Calculated properties

Within HISS, the Rh-Sn compound Rh3Sn (space group I4/mmm) is found to have a calculated band gap of 0.00 eV.
Within GW (G₀W₀@HSE06), the gallium sulfide GaS (space group R-3m) is found to have a calculated band gap of 2.77 eV. When GaS (3-layer polytype, R-3m) is measured, the band gap is 2.55 eV (film, room-temperature photoluminescence).